Computed values

SrZnIn2Sn (space group #107); r2SCAN meta-GGA; volume: 26.6 Å³/atom
BaCdCu4O6 (space group #12); MACE-MPA-0 (machine-learned potential); volume: 13.8 Å³/atom
ZrRh6Al (space group #123); r2SCAN meta-GGA; volume: 14.5 Å³/atom
cubic molybdenum monocarbide (space group #225); MS-B86bl; volume: 10.3 Å³/atom
Ti2Nb2MoNi (space group P4mm); r2SCAN meta-GGA; volume: 15.8 Å³/atom
Hg4SSeTe2 (space group #115); PET-OMat-S (machine-learned potential); volume: 32.8 Å³/atom
InAlGaAs2Sb (space group #1); HSEsol; volume: 25.9 Å³/atom
BaSnZnSb2 (space group #36); DFT-LDA; volume: 29.5 Å³/atom
RhPtNiAl3 (space group #99); SevenNet-0 (machine-learned potential); volume: 13.5 Å³/atom
ScCuGa2 (space group #63); DFT (PBEsol); volume: 15.6 Å³/atom
Hf4C2SiGe (space group P-6m2); r2SCAN meta-GGA; volume: 15.6 Å³/atom
CuPAs2 (space group I-42d); r2SCAN meta-GGA; volume: 20.1 Å³/atom
MnCr2O8 (space group #147); rVV10; volume: 13.4 Å³/atom
Sc4CSe3 (space group #65); DFT (PBEsol); volume: 17.8 Å³/atom
NiCu5Al6 (space group #65); DFT (PBEsol); volume: 12.7 Å³/atom
CaIrO4 (space group #15); MACE-MPA-0 (machine-learned potential); volume: 14.3 Å³/atom
Zn2Si2PSb2As (space group C2); DFT (PBEsol); volume: 23.4 Å³/atom
Ti3Co3Pt2Al2 (space group #12); DFT (PBEsol); volume: 13.4 Å³/atom
ZnAg (space group #227); DFT-LDA; volume: 15.0 Å³/atom [lab value: ZnAg (Pm-3m): volume 15.72 Å³/atom (diffraction)]
Cu2FeSiSe4 (space group Fmm2); MACE-MPA-0 (machine-learned potential) (remark: not the ground state); volume: 21.6 Å³/atom
NiOsAl4B4 (space group P4/m); DFT (PBEsol); volume: 10.1 Å³/atom
Sr2Ni2Pd4Sn (space group #5); HSE06 hybrid DFT; volume: 19.2 Å³/atom
W4S4Te3Se (space group #8); PET-MAD-S 1.6+D3(BJ) (machine-learned potential); volume: 20.9 Å³/atom
HfTiCu (space group #123); r2SCAN meta-GGA; volume: 16.9 Å³/atom
SrLa2SnO6 (space group #14); HSE06 hybrid DFT; volume: 15.7 Å³/atom
Y4TeS4 (space group #2); DFT (PBEsol); volume: 24.8 Å³/atom
arsenopyrite-type FeAsTe; PET-OMat-S (machine-learned potential); volume: 18.1 Å³/atom
SrNi2P2 (space group I4/mmm); MACE-MPA-0 (machine-learned potential); volume: 17.1 Å³/atom
SrCaAuP (space group #8); PET-OMat-S (machine-learned potential); volume: 30.0 Å³/atom
SiSTe (space group P21/c); rev-vdW-DF2; volume: 28.7 Å³/atom
AgCu4Al2 (space group #139); PET-OMat-S (machine-learned potential); volume: 13.4 Å³/atom
NbPtPd4 (space group Cmmm); DFT (PBEsol); volume: 15.0 Å³/atom